Calculated properties

formula, symmetry, theory, result, experiment
BTON, Ima2, HSE06 hybrid DFT, calculated smallest direct gap 2.26 eV; calculated band gap in the presence of spin-orbit coupling 2.20 eV, "BaTaO2N (cubic perovskite, Pm-3m): band gap = 1.8 eV (powder, diffuse reflectance)"
Th₂ZrN₃Br₃, Pmmn, HSE06 hybrid DFT, calculated smallest direct gap 1.56 eV; calculated band gap in the presence of spin-orbit coupling 1.26 eV, -
LiSr2CoH6, Fm-3m, HSE06 hybrid DFT, calculated smallest direct gap 2.17 eV, -
ZrCoBi, F4̄3m, HSE06 hybrid DFT, calculated smallest direct gap 2.31 eV, -